DFT results

B2 CoFe in Pm-3m, at 7.5 GPa
functional: r2SCAN
magnetization M: 2.39 Bohr magnetons per atom
experiment: CoFe (ordered CsCl type, Pm-3m) at ambient pressure: saturation moment per atom 2.5 μB (298 K, atomically ordered, approximate value)

Pb2GaSbO6 in P4/mmm, ε_biax = +2% in the (100) plane
functional: PBE0@PBE
calculated minimum vertical band gap: 2.393 eV

GaTe, ultrathin sheet
functional: PBEsol
ionization potential: 5.29 eV

TaNbSb2O10 in Pm
functional: r2SCAN
mass density: 5.864 g/cm^3
mean distance to the closest neighbouring atom: 1.912 Å
length of lattice vector a: 3.833 Å
b: 3.850 Å
c: 13.00 Å
β (conventional cell): 90.13 degrees

WReS4, ultrathin sheet, -2% in-plane uniaxial strain perpendicular to the shortest lattice vector
functional: LDA
length of lattice vector a: 3.083 Å
b: 5.305 Å
mean distance to the closest neighbouring atom: 2.364 Å
thickness between the outermost atoms: 3.290 Å
shortest S–neighbor distance in the first coordination shell: 2.345 Å
d_max from S to its first coordination shell: 2.406 Å

W2Mo2S3Te5 in Pm
functional: HSE06
remark: doubtful: the step to a band edge, which was taken from another method's bands, may not hold here
calculated electronic band gap: 0.63 eV

VCrCl6, sheet, -1% uniaxial strain in its plane, at right angles to a shortest lattice vector
functional: PBEsol
remark: doubtful: the cells may differ in a second way, such as a distortion that only some of them made, so their differences needn't come from the stated change
mean distance to the closest neighbouring atom: 2.320 Å
thickness between the outermost atoms: 2.711 Å
shortest Cl–neighbor distance in the first coordination shell: 2.318 Å
d_max from Cl to its first coordination shell: 2.367 Å
lateral strain ε_lat (in-plane): 0.718 %

AgHgAsTe3 in Cc
functional: r2SCAN+D3(BJ)
V/N: 29.4 Å³/atom

K2HgF2Cl2 in I4/mmm
functional: rVV10
harmonic mean of the directional hole effective masses: 0.560 m0

vacancy-ordered double perovskite Rb2ZrCl6
functional: LDA
V/N: 26.0 Å³/atom
experiment: volume 29.29 Å³/atom (diffraction)

WC-type TaAs
functional: r2SCAN+rVV10
mean density of states in a window of roughly ±0.2 eV centred on E_F: 0.139 states/eV per atom

GeSi7 in R3m, uniaxial [0001] strain of -1.5%
functional: Tersoff (force field)
strain energy: 2.402 meV atom⁻¹
uniaxial tensile stress (negative in compression): -2.519 GPa

CaHgF3 in R3c
functional: PET-MAD-S 1.6 (machine-learned potential)
V/N: 16.5 Å³/atom

W2Se3S, ultrathin sheet
functional: r2SCAN
remark: without LO-TO splitting
ω_max(Γ): 394 1/cm

SnGe in P3m1
functional: LDA
mean density of states in a window of roughly ±0.2 eV centred on E_F: 0.512 states/eV per atom
average Fermi velocity: 10.14 10⁵ m/s

MoS2, ultrathin sheet
functional: PBEsol
heat of formation: -0.97 eV per atom

Bi2Fe4O9 in P21/c
functional: r2SCAN
magnetization M: 0.00 Bohr magnetons per atom

ScBa2NbO6 in P4/mmm, +1.6% biaxial strain in the (001) plane, other dimensions held
functional: LDA
calculated electronic band gap: 0.47 eV

fluorite-type CoSi2 in Fm-3m, +2.4% uniaxial strain along [111], other dimensions held
functional: GFN1-xTB (tight binding)
lowest zone-center optical phonon frequency (negative if imaginary): 279.9 1/cm

Mn5O8 in C2/m, uniaxial [010] strain of -3.6%
functional: PBE
magnetization M: 0.08 Bohr magnetons per atom

La4MnFe3Si4 in P-4m2, ε_biax = +1.5% in the (110) plane
functional: PBEsol
mean density of states in a window of roughly ±0.4 eV centred on E_F: 0.940 states/eV per atom
spin polarisation of the electronic states near the Fermi level: -18.73 %
highest spin magnetic moment among all atomic sites: 1.342 μ_B
strain energy: 3.990 meV atom⁻¹
average in-plane normal stress (+ tensile, − compressive): 2.143 GPa

Mn3IrCu2Al6 in P2/m, external pressure of 4.5 GPa
functional: PBE
V/N: 12.9 Å³/atom

Lu4Ti3O12 in R-3
functional: SevenNet-0+D3(BJ) (machine-learned potential)
lowest zone-center optical phonon frequency (negative if imaginary): 26.13 1/cm

Sr2ZnN2 in I4/mmm, ε_biax = +1% in the (100) plane
functional: LDA
remark: doubtful
harmonic mean of the directional hole effective masses: 0.688 m0